Simulation summary

r²SCAN shifted to the HSE06 gap predicts that PbAlIO6 (P312) has a refractive index at 589 nm (E ⊥ c) of 2.01 and an index of refraction along c at a wavelength of 589 nm of 2.04.

r²SCAN shifted to the HSE06 gap predicts that RbSrZnF6 (Imma, #74) has a n_a(589 nm) of 1.48, a n_b(589 nm) of 2.16 and an index of refraction along c at a wavelength of 589 nm of 2.24.

r²SCAN+rVV10 shifted to the HSE06 gap predicts that K4BaP2S8 (Ibam, #72) has a n_a(589 nm) of 2.07, a n_b(589 nm) of 2.10 and an index of refraction along c at a wavelength of 589 nm of 2.05.

r²SCAN+rVV10 shifted to the HSE06 gap predicts that Ag(O2)F (Cmcm, #63) has a n_a(589 nm) of 2.38, a n_b(589 nm) of 2.29 and an index of refraction along c at a wavelength of 589 nm of 2.54.

r²SCAN+rVV10 shifted to the HSE06 gap predicts that K2CaZnP2 (Ibam, #72) has a n_a(589 nm) of 3.00, a n_b(589 nm) of 2.78 and an index of refraction along c at a wavelength of 589 nm of 3.01.

r²SCAN+rVV10 shifted to the HSE06 gap gives RbSnSe2S (P-1, #2) a principal refractive index at 589 nm (3° from b) of 2.42, a refractive index for 589 nm light polarised at an angle of 18° to the a-axis of 2.68 and a refractive index at 589 nm nearly normal to the ab plane of 2.93.

r²SCAN+rVV10 shifted to the HSE06 gap gives lead(II) oxide (PbO) (Pnma, #62) a n_a(589 nm) of 2.62, a n_b(589 nm) of 2.82 and an index of refraction along c at a wavelength of 589 nm of 2.78. Experiment gives PbO (P4/nmm) a refractive index of 2.665 (at 671 nm, in the basal plane). Experiment gives PbO (litharge, tetragonal) a refractive index of 2.535 (at 671 nm, along c, lithium light).

r²SCAN shifted to the HSE06 gap predicts that Mg2Al3VS8 (R-3m, #166) has a refractive index at 589 nm (E ⊥ c) of 2.33 and an index of refraction along c at a wavelength of 589 nm of 2.41.